First-principles data

Calculations on TbSnO3Cl (C2/m) with the Hubbard-I limit (on PBEsol, with multiplets scaled to measurement) yield a valence of the f ion in the Hubbard-I limit of 3 and an energy cost of promoting an electron from the occupied bands into the f states within Hubbard-I of 6.6 eV.